Calculated properties

We ran HSEsol on the (0 0 1) facet of rocksalt ZnO (10.7 Å thick layer) and found that its calculated band gap is 2.39 eV. Experiment gives bulk ZnO (P63mc) a band gap of 3.37 eV (300 K).

We ran PBEsol on MnFeGa2F10 in C2/m and found that its calculated band gap is 0.34 eV.

We ran HSE03 on the (0 0 1) facet of BC8 Si (13.3-Å-thick slab passivated with hydrogen) and found that its calculated band gap is 0.48 eV. Measurements on bulk Si (Ia-3) find a band gap of 0.03 eV (far-infrared transmission).

When InSe in R3m is calculated with rSCAN, the calculated band gap is 0.70 eV. In experiments on InSe (R3m), the band gap is 1.32 eV (rhombohedral, indirect).

We ran PBE+D3 on wurtzite InP in P6_3mc and found that its calculated band gap is 0.61 eV. Experiment gives InP (P63mc) a band gap of 1.42 eV (nanostructure, 300 K, photoluminescence).

We ran PBEsol on the (0 0 1) facet of TiNiGe in Pnma (7.1 Å thick layer) and found that its calculated band gap is 0.00 eV.

We ran PBE+D3(BJ) on an ultrathin sheet of MoSSe in P-3m1 (3 ML) and found that its calculated band gap is 0.71 eV. In the lab, MoSSe (P3m1) shows an optical gap of 1.78 eV (film, 1 layer, 0 K, photoluminescence of the neutral exciton).

When an ultrathin sheet of ordered Hf0.5Zr0.5S2 in C2/m (1L) is calculated with HSE06@PBE, the calculated band gap is 2.15 eV.

We ran vdW-DF-cx on CaF2 in Fm-3m and found that its calculated band gap is 7.35 eV. As measured, it has a band gap of 12.0 eV.

When the (11-20) surface of NiTeSe in P3m1 (5.5 Å film) is calculated with LDA, the calculated band gap is 0.00 eV.

When ordered Mg0.5Zn0.5O in P4/mmm is calculated with GW (G0W0@PBEsol), the calculated band gap is 3.25 eV. Measurements on Mg0.5Zn0.5O (alloy) find a band gap of 4.5 eV (film).

When Sc6Ga2AlInN10 in Amm2 is calculated with HSE03, the calculated band gap is 1.13 eV.

We ran HSE06 on LaScO3 in R-3c and found that its calculated band gap is 5.84 eV. Experiment gives LaScO3 (Pnma) a band gap of 6.0 eV (onset of optical conductivity).

We ran HSE06+D3(BJ) on the (11-20) facet of B2AlAsSb2 in P3m1 (5.7 Å thick layer) (remark: doubtful: the run may have ended in a false, metastable or unconverged electronic or spin state) and found that its calculated band gap is 0.00 eV.

When monoclinic NaOH in P2_1/m is calculated with PBE+D3(BJ), the calculated band gap is 3.10 eV.

When the (10-10) surface of wurtzite AlSb in P63mc (11.3 Å film) is calculated with HSE06@PBE, the calculated band gap is 1.58 eV. In the lab, bulk AlSb (F-43m) shows a band gap of 1.58 eV (indirect).

We ran r2SCAN on an ultrathin sheet of ordered Mo0.5W0.5S2 and found that its calculated band gap is 1.83 eV.

We ran PBE on InSc2GaO6 in R3 and found that its calculated band gap is 3.36 eV.

When SnSiO4 in C2221 is calculated with HSE06@PBE, the calculated band gap is 4.74 eV.

When a film, in (001) orientation, of HfTa2C3 (around 10 Å thick, {110} surface in the parent cubic setting) is calculated with PBE, the calculated band gap is 0.00 eV.

When the (0 0 1) facet of WGe2 in I4/mmm (8.3 Å thick layer) is calculated with rVV10, the calculated band gap is 0.00 eV.

We ran HSE06 on Cu3TaSe2S2 in Cmm2 and found that its calculated band gap is 2.67 eV.

When ordered Ge0.5Si0.5O2 in C2 is calculated with HSE06, the calculated band gap is 5.84 eV.

When Cu2GeSe3 in Cc is calculated with LDA (remark: doubtful: the gap is so narrow that the bands may be crossed or inverted), the calculated band gap is 0.07 eV. In the lab, it shows a band gap of 0.81 eV (300 K, optical absorption edge).

When the (0 0 1) facet of rocksalt HfN in Fm-3m (20.4 Å thick layer) is calculated with PBEsol, the calculated band gap is 0.00 eV. Measurements on bulk HfN (Fm-3m) find a band gap of 0 eV (a metal, no gap).

When AlInGa2S6 in R3 is calculated with SCAN, the calculated band gap is 1.37 eV.

We ran HSE06 on the (010) surface of In2Al2N3P in Cm (8.8 Å film) and found that its calculated band gap is 1.91 eV.

We ran r²SCAN+D3(BJ) on MgAl2H8 in P-3m1 and found that its calculated band gap is 5.23 eV.

We ran HSE06@PBE on the (1 1 0) facet of BNbO4 in I4_1/amd (8.8 Å thick layer) and found that its calculated band gap is 4.78 eV.

When Cs3Rb3Cl3IBr2 in Cmm2 is calculated with HSE06+D4, the calculated band gap is 5.41 eV.

When the (10-10) surface of NbReSi in P-62m (17.7 Å film) is calculated with r2SCAN, the calculated band gap is 0.00 eV. When bulk NbReSi (phase not stated) is measured, the band gap is 0 eV (a metal, no gap).

When the (11-20) facet of Cr3TaCN3 in P3m1 (4.1 Å thick layer) is calculated with PBE (remark: doubtful), the calculated band gap is 0.00 eV.